Calculated properties

Compound, Symmetry, Case, Method, Remark, Theoretical band gap [eV], experiment
rhombohedral CrFe3, "R-3m, rhombohedral", -, LAK, doubtful, 0.00, -
rhombohedral TaTiCo3Cu, "R3m, rhombohedral", +0.8% strain applied along the [0001] axis, HSE06, -, 0.00, -
ferroelectric LiTaO3, R3c, +2% uniaxial strain along [1-100], HSE06, -, 5.23, unstrained LiTaO3 (R3c): band gap = 4.7 eV
Mg4ZnS5, R3m, on the lattice of Mg4ZnSe5, HSE06, -, 3.25, -
orthorhombic N, "Immm, orthorhombic", -, LDA, doubtful: it relaxed to a cell whose proportions differ from the given one's by over 8%, 6.26, "N2 (Pa-3): optical gap = 8.5 eV (film, 6 K, VUV absorption)"
monoclinic KCN5O2, "Cc, monoclinic", -, evGW0@PBEsol, -, 6.85, -
tetragonal TiCr5Ga2, "P-4m2, tetragonal", "+3% [100] uniaxial strain, lateral dimensions fixed", HSE06, -, 0.00, -
rhombohedral Y3ScO6, "R-3, rhombohedral", -, HSE06, -, 6.22, -
rhombohedral RbFeF6, "R-3m, rhombohedral", -, r2SCAN, -, 1.98, -
MnNi5Cu6, Immm, at 6 GPa, SOGGA11, -, 0.00, -
monoclinic P2TeS8, "C2/m, monoclinic", -, revPBE0+SOC, -, 2.35, -
orthorhombic Ti5Mg3, "Cmmm, orthorhombic", -, LDA, -, 0.00, -
Ca2Ir3As4, P4mm, +1.5% uniaxial strain along [001], HSE06, -, 0.00, -
tetragonal YIr2Ge2, "P4/nmm, tetragonal", -, optB86b-vdW, -, 0.00, -
γ-MoNi3, -, biaxially strained by +1.6% in the (001) plane, HSE06, -, 0.00, -
monoclinic WSn2S6, "C2/m, monoclinic", +2% strain applied along the [010] axis, MS-B86bl, -, 0.00, -
rhombohedral KAsSeTe, "R3m, rhombohedral", -, HSE06, -, 1.32, -
tetragonal Cs2CdTiO4, "I-4, tetragonal", -, DD-r2SCANH, -, 6.24, -
cubic NbMoRuPt, "F-43m, cubic", -, HSE06, -, 0.00, -
orthorhombic Au2GaSn2, "Cmc2_1, orthorhombic", -, HSE12s, -, 0.00, -
tetragonal Ni2AuCuIn8, "P422, tetragonal", shear strain of +2.25% between the [001] and [110] directions, PBEsol, -, 0.00, -
C22H24S2, P-1, at 1.5 GPa, HSE06+D3, -, 3.37, -
K2CaH4, I4/mmm, -, HSE06, -, 4.59, -
tetragonal CuAuInAlTe4, "I-4, tetragonal", biaxially strained by -0.8% in the (110) plane, PBEsol, -, 0.00, -
tetragonal Mn5Al3, "I4/mcm, tetragonal", -, PBEsol+DMFT, -, 0.00, -
tetragonal La3Ni2, "I4/mmm, tetragonal", -, HSE06, -, 0.00, -
YInCl6, C2, -, r2SCAN+D3(BJ), -, 4.22, -
In2Ga2PSb3, R3m, -, HSE06, -, 0.00, -
monoclinic Sr2AuAsO6, "C2/m, monoclinic", -, HSEsol, -, 3.13, -
4H-SnS2, P63mc, at 2 GPa, DD-RSH-CAM, -, 2.06, "SnS2 (4-layer polytype, P63mc) at ambient pressure: band gap = 2.22 eV (optical absorption)"
trigonal GeBi2Sb2Te7, "P-3m1, trigonal", -1.5% strain applied along the [11-20] axis, rev-vdW-DF2, -, 0.23, -
Zr2Ta3Cr, R-3m, +2.4% uniaxial strain along [1-100], HSEsol, -, 0.00, -